We ran r2SCAN+rVV10 on orthorhombic TiGeSi in No. 63 and found that its bulk modulus is 128 GPa.
We ran r2SCAN+rVV10 on La2C2Cl in C2/c and found that its energy of formation is -1.2 eV/atom.
When the (201) surface of ScRhGe in Pnma is calculated with r2SCAN+rVV10, the work function is 4.0 eV.
When La2Ni4ZnGe3 in P-4m2 is calculated with DFT (r2SCAN), the volume is 17 Å³/atom.
We ran hybrid DFT (HSE06) on tetragonal Ca₄Sb₂Te in No. 122 and found that its energy of formation is -1.4 eV/atom.
When an In substitutional on Cd (InCd) in cubic MgCd₇Te₈ in No. 216 is calculated with a hydrogen-like model (on r2SCAN+rVV10's band mass) (remark: a hydrogen-like estimate), the defect's deepest level by HSE06, from the nearer band edge is 0.02 eV and the In's donor level below the conduction-band bottom, by HSE06 is 0.02 eV.
We ran r2SCAN+rVV10 on the (100) surface plane of monoclinic HgTeI in No. 12 and found that its semilocal electron affinity is 4.48 eV and its semilocal ionisation energy is 5.36 eV.
When trigonal LaCuI in No. 164 is calculated with r2SCAN+rVV10, the volume is 30 Å³/atom.
When tetragonal CaB₂C₂ in No. 140 is calculated with r2SCAN, without spin-orbit coupling, over all directions, the mean electron mass is 0.60 m_e.
We ran RPBE on the (010) surface plane of monoclinic Hg₂CdS₃ in No. 9 (remark: relaxed again to a volume 9% larger than its try's) and found that its adsorption energy of H by RPBE is 0.50 eV.
When melilite-type Nd₂Be₂SiO₇ is calculated with DFT (r2SCAN) (remark: 4f moments left out), the net moment is 0.0 μB/atom. In the lab, it shows a saturation moment per atom of 0.2033 μB (2 K, field-saturated magnetisation at 12 T).
When hexagonal Sr₃SbBO₃ in No. 194 is calculated with G0W0 from r2SCAN, before the exciton, the calculated band gap by G0W0, before the exciton is 3.73 eV.